With GGA-PBEsol, we obtain for CdO$_4$SnZn [Pmma] (-2% uniaxial strain parallel to [001]) (remark: doubtful) a hole mass (harmonic mean over directions) of 3.022 m_e.
With BEEF-vdW, we obtain for BiGaO$_2$ [C2/m] (remark: doubtful: it includes the strain energy of another functional's geometry) a formation energy of -1.27 eV/atom.
With GGA-PBEsol, we obtain for NbZn2Ge [P4/mmm] an elastic constant C13 of 118.8 GPa, an elastic constant C33 of 146.1 GPa, an elastic constant C44 of 69.59 GPa, a Poisson's ratio (Hill average) of 0.335, a longitudinal speed of sound in a polycrystal of 4.974 km/s and a transverse speed of sound in a polycrystal of 2.479 km/s.
Calculations on AuGaHf [P$\bar{6}$2m] with optB88-vdW yield a volume of 18.5 Å³/atom.
Calculations on AuIn$_5$Sb$_6$ [C222] (constrained to the In$_5$GaSb$_6$ lattice) with r²SCAN yield a density of states within about 0.4 eV of the Fermi level of 0.384 states/eV per atom.
Calculations on Pd$_5$Pt$_2$ [C2/m] ((001)-plane biaxial strain: -1%) with r²SCAN yield a lattice constant a of 8.675 Å, a lattice constant b of 3.882 Å, a lattice constant c of 6.281 Å, a density of 14.63 g/cm³, a mean distance to the nearest neighbour of 2.737 Å and a shortest distance from Pd to its first shell of neighbours of 2.736 Å.
With r²SCAN, we obtain for ordered YTa$_{0.5}$Nb$_{0.5}$Sn [P$\bar{4}$m2] ([110]–[001] shear strain: +4.5%) a mean distance to the nearest neighbour of 2.958 Å, a shortest distance from Ta to its first shell of neighbours of 2.915 Å and a longest distance from Ta to its first shell of neighbours of 3.010 Å.
Calculations on hexagonal B$_2$Ta (-1% uniaxial strain parallel to [0001]) with PET-OMat-S (machine-learned potential) yield a volume of 9.2 Å³/atom. When unstrained B2Ta (P6/mmm) is measured, the volume is 8.98 Å³/atom (diffraction).